La₂YAl₃O₉ [No. 65], +3% biaxial strain in the (001) plane | mBJ (remark: doubtful) | electron effective mass 2.78 m_0
BaSnS₂ [No. 14], +1% uniaxial strain along [010] | r2SCAN | calculated minimum direct band gap 2.017 eV [measured: unstrained BaSnS2 (monoclinic, P21/c): band gap 2.4 eV]
WSn₃Se₈ [No. 164] | rVV10 | volumetric mass density 6.307 g/cc | ⟨d_NN⟩ 2.726 Å | lattice parameter along the a axis 3.813 Å | c-axis lattice parameter 24.50 Å | avg. NN distance at the W site (6 neighbors) 2.653 Å
Zr₂MoRh₃ [No. 166], -1.5% biaxial strain in the (0001) plane | PET-OMat-S (machine-learned potential) | strain energy per atom 7.605 meV/atom | average in-plane stress (tensile positive) -4.857 GPa
MgSnO₂ [No. 129] | r2SCAN | calculated minimum direct band gap 2.308 eV
CoZnSiO4 [Imma], +2% biaxial strain in the (100) plane | rigid-ion Morse (force field) | V/N 10.2 A^3/atom
MoO₃, sheet, +0.75% biaxial strain in its plane | LDA | electron effective mass 0.63 m_0
Si7C3 [Imm2], at 16 GPa | PBEsol | V/N 11.7 A^3/atom
Mn3CuZn4 [Cmmm], +1.2% shear strain between [010] and [001] | PET-OMat-S (machine-learned potential) | strain energy per atom 0.302 meV/atom | shear component of the stress tensor 0.593 GPa
TiNbMoAl [No. 216] | PBEsol (remark: doubtful) | density of states within about 0.2 eV of the Fermi energy 0.369 states/eV per atom | avg. Fermi velocity v_F 2.121 10⁵ m/s
ScInN₂ [No. 166] | HSE06 | calculated electronic band gap 3.12 eV
Hf2ZrTiO8 [P-42m], -1.5% biaxial strain in the (001) plane | LDA | lattice parameter along the a axis 4.911 Å | c-axis lattice parameter 5.054 Å | volumetric mass density 8.502 g/cc | ⟨d_NN⟩ 1.964 Å | d_min(Ti–first shell) 1.847 Å | maximum first-shell bond length around titanium 1.847 Å
HSnPO3, sheet, +2.25% uniaxial strain in its plane, at right angles to a shortest lattice vector, other dimensions held | PBEsol | orientationally averaged effective hole mass (harmonic average) 1.451 m_0 | strain energy per atom 0.044 meV/atom | uniaxial stress (tension positive) 0.291 N/m
CdVO₃ [No. 63] | PBEsol | magnetization M 0.20 μ_B/atom [measured: CdVO3 (Pnma): net moment 0.2 μB/atom (roughly, at 2 K, by SQUID magnetometry, on a polycrystal)]
Hg₅S₄Se [No. 119], on the lattice of Cd5S4Se | optB86b-vdW+U | calculated electronic band gap 0.00 eV
CdZn₃S₃Se [No. 8], +1.6% biaxial strain in the (001) plane, other dimensions held | PBE | low-frequency dielectric constant 10.4
In₃GaSe₃S [No. 156], -1.2% biaxial strain in the (0001) plane | PBE+D3(BJ) | V/N 26.9 A^3/atom
AlGaAs2 [Cm] | PET-MAD-S 1.6+D3(BJ) (machine-learned potential) | V/N 22.5 A^3/atom
Zr₃Si₃C₄Ge₂ [No. 156] | LDA | density of states within about 0.4 eV of the Fermi energy 0.320 states/eV per atom
Mg₃CdO₄ [No. 10] | PBE | bulk modulus K 140 GPa
NbAl₅ [No. 182] | PBEsol (remark: doubtful) | density of states within about 0.4 eV of the Fermi energy 0.495 states/eV per atom
SnSi₃C₂Ge₂ [No. 25] | r2SCAN | maximum first-shell bond length around silicon 2.303 Å
MgInAlO₄ [No. 160] | PBEsol | elastic-constant Debye temperature T_D 552.8 K
AgAl5Se8 [F-43m] | MACE-MPA-0+D3(BJ) (machine-learned potential) | E_f -0.77 eV atom⁻¹